Compound, Symmetry, Case, Method, Remark, Result, lab value
Rb2CoF6, Fm-3m, uniaxial [001] strain of -3.6%, MACE-MPA-0 (machine-learned potential), -, total energy per atom referenced to zero strain 2.237 meV/atom; uniaxial stress σ (positive in tension) -0.942 GPa, -
NaZn2AlSe4, Aem2, -, DFT-PBEsol, -, configurational energy (I-42m ordering taken as zero) 17.72 meV/atom, -
K2PbMo2O8, R-3m, on the lattice of Tl2PbMo2O8, AM05, doubtful, average electron effective mass 1.50 m0, -
Lu6MoO12, R-3, on the lattice of Sc6MoO12, PBEsol0, -, bulk modulus 287 GPa, -
CuCN, P6mm, -, r2SCAN+D3(BJ), doubtful: two programs disagree under rev-vdW-DF2, V/N 14.7 A^3/atom, -
GeV2C2Sn, I-4m2, -, DFT-HSE06, -, V/N 16.4 A^3/atom, -
Ba2WCuO6, I4/mmm, "(001) biaxial strain, ε = +2%", SevenNet-0 (machine-learned potential), -, total energy per atom referenced to zero strain 5.617 meV/atom; mean in-plane stress σ∥ (positive = tensile) 2.709 GPa, -
Zr5Zn4Al, P4/mmm, -, OFR2, -, E_form -0.32 eV per atom, -
1T-TiSe2, P-3m1, uniaxial [11-20] strain of -0.75%, r2SCAN+rVV10, -, density of states within about 0.2 eV of the Fermi energy 0.235 states/eV per atom; mean magnitude of the group velocity on the Fermi surface 3.389 10⁵ m/s, -
Ru2PtGa3, P4/mmm, -, SevenNet-0 (machine-learned potential), -, V/N 14.5 A^3/atom, -
SrCaSiO4, Cmcm, -, DFT-r2SCAN, -, Voigt–Reuss–Hill shear modulus 95.10 GPa; aggregate Young's modulus Y (VRH) 236.3 GPa; Voigt-Reuss-Hill Poisson ratio ν_VRH 0.242; polycrystalline longitudinal elastic wave velocity vl 7.810 km/s; polycrystalline shear wave velocity 4.554 km/s, -
AuAgPd2In2, P3m1, -, DFT-r2SCAN, -, mass density 11.81 g cm⁻³; average nearest-neighbor distance 2.793 Å; lattice constant a 4.603 Å; length of lattice vector c 5.727 Å; average first-shell bond length around the Pd site 2.943 Å, -
GePtS3Se, Pm, -, rev-vdW-DF2, -, V/N 20.0 A^3/atom, -
Cd2WMoN4, P-6m2, -, DFT-HSE06, -, density of states within about 0.2 eV of the Fermi energy 0.065 states/eV per atom, -
Sc4Co2Cu, R-3m, -, r2SCAN+rVV10, doubtful: it includes the strain energy of another functional's geometry, E_form -0.17 eV per atom, -
Pd2CuAl, Fm-3m, -, TPSS, -, density of states within about 0.2 eV of the Fermi energy 0.421 states/eV per atom; mean magnitude of the group velocity on the Fermi surface 7.268 10⁵ m/s, -
Mn2HfTeO8, Cmmm, moments aligned ferromagnetically, ωB97X, -, maximum site-projected spin moment 3.178 μB, -
C20H10N4Se2, P-1, -, SevenNet-0 (machine-learned potential), doubtful: it includes the strain energy of another functional's geometry, E_form 0.04 eV per atom, -
KZnP, P-6m2, -, DFT-HSE06, -, E_form -0.52 eV per atom, -
Mg2C, Fm-3m, uniaxial [111] strain of -1%, DFT-PBEsol, -, V/N 13.2 A^3/atom, -
VFeCoPd, Pmmm, -, PET-OMat-S (machine-learned potential), -, lowest zone-center optical phonon frequency (negative if imaginary) 118.1 cm⁻¹, -
beta-Y2Si2O7, C2/m, -, DFT-r2SCAN, -, V/N 13.0 A^3/atom, "volume 12.92 Å³/atom (280 K, diffraction)"
Ba2Au4GaGe3, P-4m2, -, DFT-PBEsol, -, lattice constant a 4.573 Å; length of lattice vector c 10.52 Å; mass density 10.19 g cm⁻³; average nearest-neighbor distance 2.796 Å, -
TiNb3CN3, P3m1, "(0001) biaxial strain, ε = +1.6%", DFT-r2SCAN, -, perpendicular strain ε⊥ along the (0001) normal -1.885 %, -
FePt2Zn, P4/mmm, -, BLYP, -, magnetization M 0.86 Bohr magnetons per atom, -
ZrS3, Cmcm, under 4.5 GPa, optB86b-vdW, "doubtful: the k-points may have missed a band edge, or a crossing of bands", average electron effective mass 0.75 m0, -
SnGe4C, Cm, "-1.5% uniaxial strain along [001], other dimensions held", DFT-PBEsol, -, calculated band gap 0.00 eV, -
Pd2CoNiSb8, P-1, -, DFT (LDA), -, density of states within about 0.4 eV of the Fermi energy 0.477 states/eV per atom, -
C16H48Ge4Al2P2, P-1, -, DD-r2SCANH, -, calculated band gap 6.76 eV, -
Ba3ScMn2O9, P-3m1, -, DFT-r2SCAN, not the ground state, E_form -2.78 eV per atom, -
corundum-type V2O3, R-3c, +1% biaxial strain in the (11-20) plane, DFT-PBEsol, doubtful, total energy per atom referenced to zero strain 2.282 meV/atom; mean in-plane stress σ∥ (positive = tensile) 4.130 GPa, -
Sn2Si6C7Ge, R3m, -, PET-OMAD-S (machine-learned potential), -, bulk modulus 162 GPa, -